DFT results

DFT (PBE) predicts that MnO (R-3m) (-1.5% biaxial strain in the (0001) plane) has a maximum local spin moment of 4.213 μ_B. Measurements on unstrained MnO (R-3m) find an ordered moment of 4.61 μB (for Mn, 2 K, neutron powder diffraction).
r2SCAN meta-GGA predicts that Sr2CoGaO5 (Fmmm) has a maximum local spin moment of 2.890 μ_B.
HSEsol predicts that Sr2MnFeO6 (P4/mmm) has a maximum local spin moment of 3.565 μ_B.
DFT (PBEsol) gives VTaO4 (P-4m2) a maximum local spin moment of 1.494 μ_B.
DFT (PBE) gives tetragonal perovskite PbVO3 (ferromagnetic (100) planes stacked antiferromagnetically) a maximum local spin moment of 1.039 μ_B.
r2SCAN meta-GGA predicts that KNiFeF6 (C2/c) has a maximum local spin moment of 4.260 μ_B.
vdW-DF-C09 predicts that CdCl2-type cobalt dichloride ([11-20] axis strained uniaxially by +1.6%) has a maximum local spin moment of 2.464 μ_B, a ΔE vs. the undeformed cell of -0.099 meV atom⁻¹ and a uniaxial tensile stress (negative in compression) of 0.074 GPa. Experiment gives unstrained CoCl2 (rhombohedral, R-3m) an ordered moment of 3.1 μB (for Co, neutron diffraction).
DFT (PBEsol) gives ZnCr2O2Se2 (Cm) (ferromagnetic (010) planes stacked antiferromagnetically) a maximum local spin moment of 2.270 μ_B and an energy relative to the FM-initialized state of 1.79 meV per Cr atom.